Computed values

DFT (LDA) gives Cs1 F6 Ru1 Tl1 (space group F-43m) a spin polarisation near the Fermi level of -100 % and a largest spin moment on one atom of 1.446 μB.
DFT-r2SCAN predicts that Co4 Fe1 Pt1 (space group P6/mmm) (+1.5% shear, axes [0001] and [11-20]) has a spin polarisation near the Fermi level of -64.39 %, a largest spin moment on one atom of 3.064 μB, an energy relative to the unstrained cell of 0.094 meV/atom and a shear stress of 0.156 GPa.
DFT (LDA) predicts that Hf3 S8 V1 (space group R-3m) has a spin polarisation near the Fermi level of 63.60 %.
DFT-r2SCAN predicts that Fe3 Mn1 Ni1 Pd3 (space group Pmm2) (under biaxial strain of +1.6% in the (001) plane) has a spin polarisation near the Fermi level of -57.28 %, a largest spin moment on one atom of 3.915 μB, an energy relative to the unstrained cell of 6.546 meV/atom and a mean in-plane stress, positive in tension of 4.777 GPa.
vdW-DF2 gives K1 Pr1 S2 (space group R-3m) (under biaxial strain of -1.6% in the (0001) plane) a spin polarisation near the Fermi level of 100 % and a largest spin moment on one atom of 1.905 μB.
DFT-r2SCAN gives Co8 Ti1 Y3 (space group R3m) (remark: doubtful) a spin polarisation near the Fermi level of -49.02 % and a largest spin moment on one atom of 1.576 μB.
WC gives CrP (space group I41md) (on the lattice of VP) (remark: doubtful) a spin polarisation near the Fermi level of 12.99 %.
DFT-PBEsol predicts that Ge2 Mn2 Tm1 (space group I4/mmm) (under biaxial strain of -1.5% in the (110) plane) has a spin polarisation near the Fermi level of -79.22 %, a largest spin moment on one atom of 1.957 μB, an energy relative to the unstrained cell of 5.448 meV/atom and a mean in-plane stress, positive in tension of -4.038 GPa. When unstrained Ge2 Mn2 Tm1 (I4/mmm) is measured, the ordered moment is 6.63 μB (polycrystal, for Tm, 2 K, neutron powder diffraction).
DFT-PBEsol gives Cr2 Si2 Sm1 (space group I4/mmm) (remark: doubtful: the run may have ended in a false, metastable or unconverged electronic or spin state) a spin polarisation near the Fermi level of 77.42 %.
DFT-r2SCAN predicts that Al1 Nd1 Zn1 (space group P-62m) has a spin polarisation near the Fermi level of 54.45 % and a largest spin moment on one atom of 3.042 μB.
optPBE-vdW predicts that Ce1 In2 Pd1 (space group Cmcm) has a spin polarisation near the Fermi level of 66.39 % and a largest spin moment on one atom of 0.721 μB.
DFT-HSE06 predicts that As2 Mn1 Se2 (space group P-3m1) (remark: doubtful) has a spin polarisation near the Fermi level of 33.16 %.
DFT-PBEsol predicts that Al1 Co2 Mo1 (space group Fm-3m) (remark: doubtful) has a spin polarisation near the Fermi level of -5.17 %.
DFT-PBEsol predicts that Co2 Ge1 Ru1 Si2 (space group Amm2) (+2% uniaxial strain parallel to [001]) has a spin polarisation near the Fermi level of -32.83 %, a largest spin moment on one atom of 0.665 μB, an energy relative to the unstrained cell of 2.221 meV/atom and a uniaxial stress, positive in tension of 3.236 GPa.
DFT-r2SCAN gives Hf1 Mn3 Ta2 (space group I4/mmm) (ordered, space group I4/mmm, 67% unlike pairs) a spin polarisation near the Fermi level of -29.75 % and a largest spin moment on one atom of 0.346 μB.
MN15-L predicts that Hf3VTe8 (space group R-3m) has a spin polarisation near the Fermi level of 53.90 %.